Simulation summary

GeSi4C5 (space group R3m), +3% biaxial strain in the (0001) plane by DFT (PBEsol) => harmonic mean of the directional hole effective masses 0.528 m0
tantalum sulfide TaS₂, two-dimensional (2D) nanosheet by DFT (PBEsol) => density of states within about 0.2 eV of the Fermi energy 0.487 states/eV per atom, average in-plane Young's modulus Y_2D 101.5 N/m
RuPdTiSi6 (space group P3m1) by MACE-MPA-0 (machine-learned potential) => bulk elastic modulus 106 GPa
Cs2AgSbI6 (space group P4/mmm), -0.75% uniaxial strain along [110] by PBE+D3 => computed energy gap 0.0 eV
B4NP2As (space group Amm2), at 8 GPa by DFT (PBEsol) => a 3.065 Å, b-axis lattice constant 6.158 Å, c 8.658 Å, ρ 3.945 g/cc, average nearest-neighbor distance 1.768 Å
HfO2 (space group Pca21), +0.8% uniaxial strain along [010] by DFT (PBEsol) => volume per atom 11 Å3/atom; vs measured: unstrained HfO2 (P21/c): volume 11.53 Å³/atom (diffraction)
A15 Nb₃Al by revPBE (remark: doubtful: the average over energy may be far from the value at the Fermi level itself, and can even change the other way) => density of states within about 0.2 eV of the Fermi energy 1.571 states/eV per atom
In₂SbCl (space group R3̄m) by PET-OMat-S (machine-learned potential) => volume per atom 31 Å3/atom
yttrium scandium gallium nitride YScGaN₃ (space group P3m1) by HSE06 hybrid DFT => computed smallest valence-to-conduction band gap at the same k-point 2.861 eV
Hg₂MgSTe₂ (space group Imm2), uniaxial [100] strain of +2% by DFT (PBEsol) => E_strained − E_unstrained 1.504 meV atom⁻¹, longitudinal stress in uniaxial tension (+) or compression (−) 0.808 GPa
W by r2SCAN+rVV10 => computed energy gap 0.0 eV; vs measured: band gap 0 eV (a metal, no gap)
barium tantalum titanium oxide Ba₃TaTi₂O₉ (space group P4/mmm) by DFT (PBE) => volume per atom 14 Å3/atom
ytterbium magnesium antimonide YbMg₂Sb₂ (space group P3̄m1), -0.75% (0001) biaxial strain by HSE06 hybrid DFT (remark: 4f levels left out) => computed energy gap 1.3 eV
magnesium cadmium zinc oxide Mg₂CdZnO₄ (space group P4/mmm), -0.5% (100) biaxial strain by PW91 => volume per atom 11 Å3/atom
2H-GaSb by r2SCAN meta-GGA => wavenumber of the lowest-lying optical phonon at the Brillouin zone centre (negative if imaginary) 40.18 cm-1
KMoS2 (space group P-1) by SCAN (remark: doubtful: it includes the strain energy of another functional's geometry) => E_f -1.0 eV atom⁻¹
NaAg2PS4 (space group I-42m), -2.4% uniaxial strain along [001] by MACE-MPA-0 (machine-learned potential) => volume per atom 23 Å3/atom
intermetallic TaMo₃ (space group Pm3̄n) by MACE-MPA-0 (machine-learned potential) => volume per atom 17 Å3/atom
CdZnSe2 (space group R3m), +2% biaxial strain in the (0001) plane by DFT (PBEsol) => computed energy gap 0.6 eV; vs measured: unstrained CdZnSe2 (alloy, F-43m): band gap 2.1 eV (experimental value quoted from Adachi's 2009 compilation)
Ge₇Si₅ (space group P3m1), -1.5% (101̄0) biaxial strain by DFT (PBE) => E_strained − E_unstrained 5.656 meV atom⁻¹, direction-averaged in-plane stress σ_ip (positive for tension) -2.707 GPa
tin oxide SnO, two-dimensional (2D) nanosheet, +0.8% in-plane uniaxial strain perpendicular to the shortest lattice vector by DFT (PBEsol) => electron affinity (EA) 2.5 eV
iron cobalt boride Fe₃CoB₂ (space group Fmm2), +1.6% (010) biaxial strain by DFT (PBEsol) => density of states within about 0.2 eV of the Fermi energy 0.711 states/eV per atom, spin polarization near E_F -0.74 %, maximum local spin moment 1.729 Bohr magnetons
magnesium zinc oxide MgZn₅O₆ (space group P3m1) by PBE+D3 (remark: doubtful: the differences between the cells may be largely numerical noise or rounding) => harmonic mean of the directional hole effective masses 0.672 m0
cadmium chloride CdCl₂ (space group R3̄m) by rev-vdW-DF2 => C33 22.83 GPa, C44 6.75 GPa, polycrystalline Poisson's ratio ν (Hill average) 0.292
intermetallic PdCuSnBi (space group Pmm2) by DFT (PBE) => volume per atom 22 Å3/atom
indium gallium aluminum nitride InGaAlN₃ (space group Imm2) by revTPSS => computed smallest valence-to-conduction band gap at the same k-point 1.401 eV
ZrPd₄Te₅Se₅ (space group P3m1) by PET-OMat-S (machine-learned potential) (remark: doubtful: it includes the strain energy of another functional's geometry) => E_f -0.4 eV atom⁻¹
intermetallic FeCoNi₂ (space group Cmmm) by EAM (force field) => volume per atom 11 Å3/atom
Ga₂Al₂GeO₈ (space group Cm), uniaxial [001] strain of +1% by SevenNet-l3i5 (machine-learned potential) => volume per atom 11 Å3/atom
SiGe5N8 (space group Pm), +1.5% biaxial strain in the (001) plane, other dimensions held by DFT-LDA => harmonic mean of the directional hole effective masses 1.260 m0
intermetallic Ta₃Re₇ (space group P3m1) by AM05 => density of states within about 0.2 eV of the Fermi energy 0.909 states/eV per atom
indium gallium aluminum nitride In₂GaAlN₄ (space group P3m1), +1% biaxial (0001) strain at constant perpendicular cell length by DFT-LDA => CBM effective mass 0.09 m0